DFT results

Task: estimate the rMS-RPBEl result for the (0001) surface of NbRu₃ (P6₃/mmc, No. 194) (4.3 Å thick layer).
Answer: DOS within ~0.2 eV of E_F 1.255 states/eV per atom

Q: What does r2SCAN+rVV10 give for a silicon dopant on a phosphorus site (site 1 of 2) in Al₅P₂As₂Sb (R3m, No. 160) (1 of 8 replaced) (remark: doubtful: the moment doesn't fit the electron count, so bands are partly filled on this k-mesh)?
A: The total spin moment m_s of the cell is 0.556 μ_B and the maximum atom-resolved spin moment is 0.061 μ_B.

Task: estimate the DFT-r2SCAN result for Nb substituting for Zr (14-fold site) in Zr6Ru5Pd (C2/m) (1 in 12).
Answer: DOS within ~0.4 eV of E_F 0.546 states/eV per atom

Experimentally, bulk CdS (P63mc) has a band gap of 2.4 eV (bulk).
Task: estimate the DFT-HSE06 result for the (100) surface of CdS (cadmium sulfide) (P4₂/mnm, No. 136) (10.6 Å thick layer).
Answer: calculated E_gap 2.49 eV

In the lab, undoped Cu3PSe4 (Pmn21) shows a band gap of 1.4 eV (powder, 295 K, diffuse reflectance).
Task: estimate the r2SCAN+rVV10 result for a manganese dopant on a copper site (site 2 of 2) in enargite-type copper selenophosphate (1 of 12 replaced).
Answer: calculated max. energy gap near E_F 0.218 eV and calculated energy gap between occupied and unoccupied states 0.057 eV

Q: What does r2SCAN+rVV10 give for AgCoCl₃ (Cmc2₁, No. 36) (remark: not the ground state; doubtful: it includes the strain energy of another functional's geometry)?
A: The E_f is -0.86 eV/atom.

Q: What does DFT-r2SCAN give for La₂FeAlO₆ (I4/m, No. 87) (remark: not the ground state)?
A: The maximum atom-resolved spin moment is 4.037 μ_B.

Task: estimate the vdW-DF2 result for a tungsten dopant on a tantalum site in Ti₃TaIn₂C₂ (P3m1, No. 156) (1 of 4 replaced).
Answer: DOS within ~0.4 eV of E_F 0.387 states/eV per atom

Q: What does DFT-r2SCAN give for the (010) surface of Pb₃CdSSe₃ (Cm, No. 8) (8.4 Å thick layer)?
A: The electron affinity is 3.21 eV.

Q: What does DFT (LDA) give for a neutral calcium vacancy defect in CaGa₂O₄ (calcium gallate) (Fd-3m, No. 227) (cell size N_atoms = 28)?
A: The total spin moment m_s of the cell is 2 μ_B and the maximum atom-resolved spin moment is 0.480 μ_B.

Q: What does DFT (LDA) give for 1T-vanadium disulfide?
A: The calculated E_gap is 0.00 eV.

Q: What does DFT-PBEsol give for Ge₄Sn₅SiC₆ (Cm, No. 8)?
A: The V/N is 16.8 A^3/atom.

Task: estimate the MACE-MPA-0 (machine-learned potential) result for a neutral Ca vacancy in Ca2Pd9Sb4 (P-3m1) (45-atom cell, from the pure elements).
Answer: formation energy E_f 2.46 eV

Q: What does r2SCAN+D3(BJ) give for Cl substituting for S (site 1 of 4) in W3SnS4Se4 (Pm) (1 in 8)?
A: The DOS within ~0.4 eV of E_F is 0.240 states/eV per atom.

Task: estimate the r2SCAN+D3(BJ) result for Hf2TaTe6 (C2/m).
Answer: V/N 30.0 A^3/atom

Q: What does DFT (LDA) give for a neutral aluminum vacancy defect (next to 6 Al and 6 Zr) in HfZr₃Al₂C₂ (P3m1, No. 156) (cell size N_atoms = 32)?
A: The DOS within ~0.4 eV of E_F is 0.464 states/eV per atom.

Q: What does r2SCAN+rVV10 give for a boron dopant on a carbon site (site 1 of 3) in Y₄C₅ (Pbam, No. 55) (1 of 20 replaced)?
A: The energy of substitution is 1.17 eV.

Task: estimate the DFT-r2SCAN result for a neutral silver vacancy defect (site 4 of 5) in Mg₃Ag₁₂Al (P4/mmm, No. 123) (32-atom supercell, referenced to the pure elements).
Answer: formation energy E_f 0.78 eV

Task: estimate the DFT (LDA) result for Ag₈CuIn₅ (P3m1, No. 156).
Answer: DOS within ~0.4 eV of E_F 0.302 states/eV per atom

Q: What does BEEF-vdW give for an antimony dopant on a selenium site (next to 4 Cu) in Cu₄TeSe₅ (Pmmn, No. 59) (1 of 20 replaced)?
A: The DOS within ~0.4 eV of E_F is 0.570 states/eV per atom.

Task: estimate the DFT-r2SCAN result for an aluminum dopant on a platinum site (next to 8 Pt and 4 W) in WPt₆Ni (P4/mmm, No. 123) (1 of 24 replaced).
Answer: unit-cell edge length a 3.932 angstrom, lattice parameter c 7.663 angstrom, average distance from the impurity site to the 12 nearest atoms 2.726 angstrom and relative change in volume per atom -0.017 %

Task: estimate the DFT-PBEsol result for the (001) surface of Mg₅Rh₆Cu (Immm, No. 71) (6.5 Å thick layer).
Answer: specific surface energy 1.79 J m⁻²

Q: What does DFT-r2SCAN give for the (101) surface of YNi₂Cu₄ (I4/mmm, No. 139) (7.6 Å thick layer)?
A: The WF is 4.62 eV.

Task: estimate the DFT (LDA) result for BaSrRu₂O₆ (Imm2, No. 44).
Answer: net magnetic moment μ 0.23 Bohr magnetons per atom